Calculated properties

compound, space group, case, method, remark, result, observed
Ba2HfO6Pb, #123, -, DFT (r2SCAN), without LO-TO splitting, highest zone-center phonon 699 cm⁻¹, -
AlInN3Sc, #156, -, DFT (PBE), -, volume 13.8 Å³ per atom, -
HfPtS2Se2, #10, -, DFT (PBE), -, calculated smallest direct gap 0.715 eV, -
ordered In0.5Ga0.5Se0.5Te0.5, #160, ε_biax = +3% in the (0001) plane, PBE+D3(BJ), -, "energy relative to the unstrained cell 11.89 meV/atom; mean in-plane stress, positive in tension 2.095 GPa", -
NaInS2, I-42d, -, PET-MAD-S 1.6 (machine-learned potential), -, shear modulus (Hill average) 9.23 GPa; Young's modulus (Hill average) 25.28 GPa; Poisson's ratio (Hill average) 0.369; longitudinal speed of sound in a polycrystal 3.747 km/s; transverse speed of sound in a polycrystal 1.707 km/s; elastic Debye temperature 192.3 K, -
K2SnTe3, Cmce, -, DFT (PBE), -, volume 37.8 Å³ per atom, "volume = 36.01 Å³/atom (170 K, diffraction)"
CrN2Ta, #166, same cell size and shape as CrMoN2, DFT (PBEsol), -, density of states within about 0.2 eV of the Fermi level 0.522 states/eV per atom; mean Fermi velocity 4.778 10⁵ m/s; spin polarisation near the Fermi level 19.31 %; largest spin moment on one atom 2.169 μB, -
FeCo2Si, Fm-3m, -, WC, -, magnetic moment 1.30 μB per atom, "saturation moment per atom = 1.5 μB (Heusler L2_1, low temperature magnetometry)"
Ge2S5SbSc, #156, -, DFT (PBE), doubtful: it includes the strain energy of another functional's geometry, formation energy -0.67 eV per atom, -
HfVS4, Pc, -, MACE-MPA-0 (machine-learned potential), without LO-TO splitting, highest zone-center phonon 333 cm⁻¹, -
Bi2RuFeO6, R3, -, DFT (PBEsol), -, density of states within about 0.2 eV of the Fermi level 0.653 states/eV per atom; spin polarisation near the Fermi level 24.93 %; largest spin moment on one atom 3.576 μB, -
O5TiW, #38, +1.6% axial strain along [010] at fixed cross-section, MACE-MPA-0 (machine-learned potential), -, "energy relative to the unstrained cell 3.581 meV/atom; uniaxial stress, positive in tension 5.190 GPa", -
BaMgO6SrW, #216, -, DFT (PBEsol), -, calculated smallest direct gap 2.909 eV, -
InNa3Se2, #47, under an applied pressure of 2 GPa, DFT (r2SCAN), -, lattice constant a 3.988 Å; lattice constant c 8.163 Å; longest distance from Se to its first shell of neighbours 2.894 Å, -
Ba2O6SnTi, #123, -, DFT (r2SCAN), doubtful, hole mass (harmonic mean over directions) 1.457 m_e, -
bismuth orthotantalate (BiTaO4), #65, -, DFT (PBEsol), -, calculated band gap 1.69 eV, BiTaO4 (phase not stated): band gap = 2.7 eV
LaNbS4, Cm, at 2 GPa, PBE+D3(BJ), -, lattice constant a 10.68 Å; lattice constant b 3.623 Å; lattice constant c 6.918 Å; density 4.766 g/cm³; mean distance to the nearest neighbour 2.407 Å; shortest distance from Nb to its first shell of neighbours 2.360 Å, -
LiZn, R-3m, -, PET-OMat-S (machine-learned potential), -, volume 15.3 Å³ per atom, LiZn (Fd-3m): volume = 15.14 Å³/atom (diffraction)
hcp metallic silver, -, -, RPBE, -, lowest optical phonon at the zone centre (negative if imaginary) 58.68 cm⁻¹, -
Ba2YNbO6, Fm-3m, "+1.5% uniaxial strain along [111], other dimensions held", DFT (PBE), -, "energy relative to the unstrained cell 2.061 meV/atom; uniaxial stress, positive in tension 3.147 GPa", -
Ge2H2O3, #148, applied [11-20]–[1-100] shear of +1.5%, rev-vdW-DF2, -, hole mass (harmonic mean over directions) 2.683 m_e; energy relative to the unstrained cell 0.077 meV/atom; shear stress 0.118 GPa, -
Al9Ni2Pt, #123, -, DFT (PBE), -, formation energy -0.30 eV per atom, -
Heusler AlFe2V, -, -, SevenNet-0 (machine-learned potential), without LO-TO splitting, highest zone-center phonon 296 cm⁻¹, -
AsGa3Sb2, #8, Cm ordering, DFT (PBE), doubtful: it includes the strain energy of another functional's geometry, energy relative to the Imm2 order -0.019 meV/atom, -
ordered Hf0.5Ti0.5S2, #164, -, PBE+D3(BJ), -, lattice constant a 3.493 Å; lattice constant c 11.27 Å; density 4.943 g/cm³; mean distance to the nearest neighbour 2.477 Å; shortest distance from Ti to its first shell of neighbours 2.439 Å; longest distance from Ti to its first shell of neighbours 2.439 Å, -
SrHF, F-43m, -0.75% biaxial strain in the (001) plane, LAK, -, calculated smallest direct gap 5.060 eV, -
PPbSe3, #14, -, revPBE, doubtful: it includes the strain energy of another functional's geometry, formation energy -0.26 eV per atom, -
In2Ga3SbAs4, R3m, -, DFT (LDA), -, formation energy -0.19 eV per atom, -
Hf3O8Si, #10, -, DFT (PBE), -, calculated smallest direct gap 3.013 eV, -
GeSn5N8, F-43m, -, DFT (PBEsol), -, electron effective mass 0.10 electron masses, -
Bi2PbPt4Sb, #25, ε_biax = +1.5% in the (001) plane, DFT (PBE), -, volume 23.3 Å³ per atom, -
ordered Si0.5Sn0.5, #8, "ε_[010] = -2%, uniaxial", DFT (PBEsol), -, volume 26.3 Å³ per atom, -